First-principles data

## InAlO3 (#161)
DFT (PBE) results
calculated minimum vertical band gap: 2.497 eV

## CoNi3O4 (#65), +1% uniaxial strain along [001]
r²SCAN+rVV10 results
magnetic moment: 1.12 μ_B/atom

## Ni (#229)
MS2 results
magnetic moment: 0.62 μ_B/atom
lab value: Ni (bcc, Im-3m): saturation moment per atom 0.52 μB (film under 3.5 nm thick on GaAs(001))

## δ-MoN (P63mc), -3% biaxial strain in the (0001) plane
DFT (PBE) results
N(E) within ~0.4 eV of EF: 0.443 states/eV per atom

## beta-Ge3N4 (#176)
r²SCAN+D3(BJ) results
remark: doubtful
hole effective mass mh* harmonically averaged over directions: 6.527 m₀

## YAgTe2 (#113), -1% uniaxial strain along [110]
DFT (PBEsol) results
lattice constant a: 6.881 angstrom
unit-cell edge length c: 4.738 angstrom
density ρ: 6.691 g/cc
nearest-neighbor distance averaged over all atoms: 2.881 angstrom
shortest center-to-vertex distance in the Y coordination polyhedron: 2.951 angstrom
longest Y–neighbour distance in the first coordination sphere: 3.159 angstrom
lab value: unstrained YAgTe2 (tetragonal, AgGdTe2 type, P-421m): density 6.45 g/cm³ (X-ray); unstrained YAgTe2 (P-421m): a = 7.14 Å

## B5P3As2 (#44)
GFN1-xTB (tight binding) results
cell volume per atom: 12.4 Å³/atom

## BaSnO2S (#123), at 10 GPa
DFT (PBE) results
cell volume per atom: 16.9 Å³/atom

## wurtzite CdTe (P63mc), at 1 GPa
PET-OMat-S (machine-learned potential) results
cell volume per atom: 35.4 Å³/atom
lab value: CdTe (F-43m) at ambient pressure: volume 34.01 Å³/atom (diffraction)

## TiSeN2S (#119)
PET-OMat-S (machine-learned potential) results
ΔEf: 0.01 eV atom⁻¹

## W3MoS8 (#187), +2.25% biaxial strain in the (0001) plane
PBE+D3(BJ) results
hole effective mass mh* harmonically averaged over directions: 0.594 m₀
strain energy per atom: 15.26 meV per atom
average in-plane normal stress (+ tensile, − compressive): 6.185 GPa

## KO3Cl phase II
DFT (PBEsol) results
modulus of rigidity (Hill average): 10.06 GPa
modulus of elasticity (Hill average): 24.82 GPa
C11: 38.58 GPa
C12: 12.23 GPa
C13: 11.14 GPa